DFT results

* rock-salt AgCl (Fm-3m): r2SCAN meta-GGA crystal density 5.58 g/cm^3, signed distance to the hull of all other phases (positive above) -51 meV atom⁻¹, cohesive energy 2.73 eV/atom [lab value: density 5.56 g/cm³ (cerargyrite, given as specific gravity), cohesive energy 127.5 kcal/mol (NaCl type)]
* ordered CoGe0.5Si0.5 (P2_1): r2SCAN meta-GGA Fermi velocity vF 1.45 10⁵ m/s
* CsTaB2O6 (Pmn21): HSE06 hybrid DFT calculated band gap Eg 5.00 eV
* Sc2TlC (R3m): DFT (PBEsol) crystal density 7.01 g/cm^3, D(EF) 0.65 per eV per atom
* Na2Ra (P6_3/mmc): r2SCAN meta-GGA average volume per atom 49.8 Å³ per atom
* ZrCl4 (C2/m): r²SCAN+D4 average volume per atom 26.4 Å³ per atom [lab value: ZrCl4 (P2/c): volume 27.82 Å³/atom (diffraction)]
* Bi2IrSe4Cl (C2/m): r2SCAN meta-GGA ν_NQR of the highest-frequency ²⁰⁹Bi line 56.7 MHz
* NaCaNbS4 (Pnma): r²SCAN+rVV10 with independent particles and HSE06's gap, at 589 nm birefringence at 589 nm (if below the direct band gap) 0.131, n at 589 nm (for ħω < direct Eg) 2.40
* CsPd3HgS2 (R-3m): r2SCAN meta-GGA crystal density 6.26 g/cm^3, signed distance to the hull of all other phases (positive above) 53 meV atom⁻¹, cohesive energy 3.36 eV/atom, D(EF) 0.29 per eV per atom
* Na2AgAsCl6 (R3): r²SCAN+rVV10 total (electronic + ionic) dielectric constant 14.8
* KBF4 (F-43m): r2SCAN meta-GGA high-frequency relative permittivity 1.71, min. optical phonon freq. -82 cm^-1, highest optical phonon frequency for q → 0 including the nonanalytic term 1155 cm^-1
* Cd2SbI (P-4m2): r²SCAN+rVV10 calculated minimum direct band gap 1.11 eV
* SrZnSnSe4 (Ama2): r²SCAN+rVV10 average volume per atom 27.7 Å³ per atom
* KCoTiO4 (Pma2): r²SCAN+rVV10 net magnetic moment μ 0.00 Bohr magnetons per atom
* AuSc2GeTe5 (P2/m): HSE06 hybrid DFT calculated band gap Eg 0.71 eV
* NiBeSi (Pnma): r2SCAN meta-GGA average volume per atom 10.1 Å³ per atom